formula, space group, theory, optical dielectric constant calculated with r2SCAN, measured
Sr2HfSiO6, "Fm-3m, cubic", r2SCAN, 3.93, -
Cs2BeSiO4, "F-43m, cubic", r2SCAN, 3.27, -
Sc2HfO4I2, "P-3m1, trigonal", r2SCAN, 5.22, -
Cs3NbF8, "I-42m, tetragonal", r2SCAN, 2.38, -
LiPbCl3, "R3c, rhombohedral", r2SCAN, 3.81, -
BiICl2, "P-1, triclinic", r2SCAN, 4.55, -
beta-GaAlO3, -, r2SCAN, 3.34, -
C11H9O10, "P-3, trigonal", r2SCAN, 2.03, -
delafossite CuAlO2, "R-3m, rhombohedral", r2SCAN, 5.23, "electronic permittivity 3.6 (single crystal, along c, refractive index from interference fringes)"
GaAl2RhO6, "R-3, rhombohedral", r2SCAN, 4.59, -
scheelite-type SrZnF4, -, r2SCAN, 2.23, -
ZnSe, "P-3m1, trigonal", r2SCAN, 5.95, ZnSe (F-43m): electronic permittivity 5.9
orthorhombic BaCeO3, "Pnma, orthorhombic", r2SCAN, 4.93, -
sulvanite Cu3VS4, -, r2SCAN, 7.00, -
CaAl2O4, "P2_1/m, monoclinic", r2SCAN, 3.00, -
Cu3VSe4, P-43m, r2SCAN, 7.75, -
Mg2SiO4, "Fd-3m, cubic", r2SCAN, 2.90, -
calcium ferrite-type NaScTiO4, -, r2SCAN, 4.53, -
Rb2PtF6, "P-3m1, trigonal", r2SCAN, 2.37, -
SrBiO2I, Cmcm, r2SCAN, 4.46, -
alpha-NaAsF6, -, r2SCAN, 1.85, -
La(OH)2Cl, "P2_1/m, monoclinic", r2SCAN, 3.36, -
Rb4K4I7Br, "P-43m, cubic", r2SCAN, 3.07, -
Li2TiO3, "Cmc2_1, orthorhombic", r2SCAN, 3.24, -
In6WO12, "R-3, rhombohedral", r2SCAN, 4.83, -
BiCuO2, "C2/c, monoclinic", r2SCAN, 6.02, -
Tl3VSe4, "I-43m, cubic", r2SCAN, 8.61, -
LiBeSi3N5, "P2_1, monoclinic", r2SCAN, 4.19, -
CsAlMo2O8, "P-3m1, trigonal", r2SCAN, 2.81, -
Pb2CdO2I2, "C2/m, monoclinic", r2SCAN, 5.78, -
Na3CuF4, "P-3m1, trigonal", r2SCAN, 2.44, -
CuKrBr, P4/nmm, r2SCAN, 3.04, -